Calculated properties

CsFeF3 (cesium iron fluoride) (space group C2/c) (double counting: following, kelvin: 600) was studied in PBEsol+DMFT at 600 K, paramagnetic, where its DMFT gap in the paramagnetic phase equals 5.1 eV, its largest PM-state long-lived site magnetic moment along one axis calculated with DMFT equals 3.9 μB and its largest equal-time local moment ⟨m_z²⟩^(1/2) from dynamical mean-field theory (DMFT) equals 3.93 μB.

Within DFT (r2SCAN), Cs2Cu2TiSe4 (cesium copper titanium selenide) (space group P42/mcm) is found to have a net magnetic moment μ of 0.00 μ_B/atom.

InHf2NbO8 (indium hafnium niobium oxide) (space group P2) was studied in r2SCANh, where its calculated min. direct gap equals 4.74 eV and its energy relative to competing phases equals 50 meV/atom.

Within DFT (r2SCAN), Ta3O7F (space group Cmmm) is found to have a formation energy of -3.09 eV atom⁻¹.

As measured, NiSr2TeO6 (C2/m) has an optical gap of 3.97 eV (at room temperature, by diffuse reflectance, on a powder). NiSr2TeO6 (space group I4/m) was studied in DFT (r2SCAN), where its calculated min. direct gap equals 2.31 eV.

Within r2SCAN+rVV10, NaLiZr2S5 (sodium lithium zirconium sulfide) (space group C2/m) is found to have a ρ of 3.23 g cm⁻³ and a cohesive energy of 5.03 eV atom⁻¹.

KCuGaF6 (potassium copper gallium fluoride) (space group P-421m) was studied in r2SCAN+rVV10, where its net magnetic moment μ equals 0.00 μ_B/atom.

Al2Si2O7 (space group P-31m) was studied in DFT (r2SCAN), where its bulk elastic modulus equals 183 GPa.

K3Fe2O8 (potassium iron oxide) (space group R-3m) (double counting: following, kelvin: 600) was studied in PBEsol+DMFT at 600 K, paramagnetic, where its DMFT gap in the paramagnetic phase equals 0.0 eV, its m*/m_band (DMFT) equals 2.1, its DMFT electronic specific heat coefficient per formula unit equals 89.7 mJ/(mol K²), its largest PM-state long-lived site magnetic moment along one axis calculated with DMFT equals 1.1 μB and its largest equal-time local moment ⟨m_z²⟩^(1/2) from dynamical mean-field theory (DMFT) equals 1.98 μB.

CsRbTe (cesium rubidium telluride) (space group Pnma) was studied in r2SCAN+rVV10, where its ρ equals 4.02 g cm⁻³, its energy relative to competing phases equals -22 meV/atom and its cohesive energy equals 2.62 eV atom⁻¹.

Within DFT-PBE, La2ZnPdO6 (lanthanum zinc palladium oxide) (space group P21/c) is found to have a calculated min. direct gap of 1.30 eV.

Cs2InGaBr6 (cesium indium gallium bromide) (space group Fm-3m) was studied in DD-r2SCANH with spin-orbit coupling, where its calculated electronic band gap equals 0.77 eV.

Within DFT-PBE, Li3BiO4 (lithium bismuth oxide) (space group P2/c) is found to have a net magnetic moment μ of 0.00 μ_B/atom.

Within DFT (r2SCAN), MnFe2Ni4Sb4 (manganese iron nickel antimonide) (space group P-42m) is found to have a site magnetic moment (max.) of 3.82 μB, a magnetization of 0.66 T, a magnitude of the spin polarization at the Fermi level of 100 % and an energy of the lowest non-ferromagnetic order relative to the ferromagnetic state of 105.8 meV per magnetic atom.

SrAlRuO5 (space group C2/c) was studied in DFT (r2SCAN), where its average volume per atom equals 12.6 Å3/atom.

Within r2SCAN+U, SrLaNiO4 (space group I4mm) (remark: the magnetic order is undecided) is found to have a site magnetic moment (max.) of 1.19 μB, a magnetization of 0.13 T, a magnitude of the spin polarization at the Fermi level of 100 % and an energy of the lowest non-ferromagnetic order relative to the ferromagnetic state of 3 meV per magnetic atom.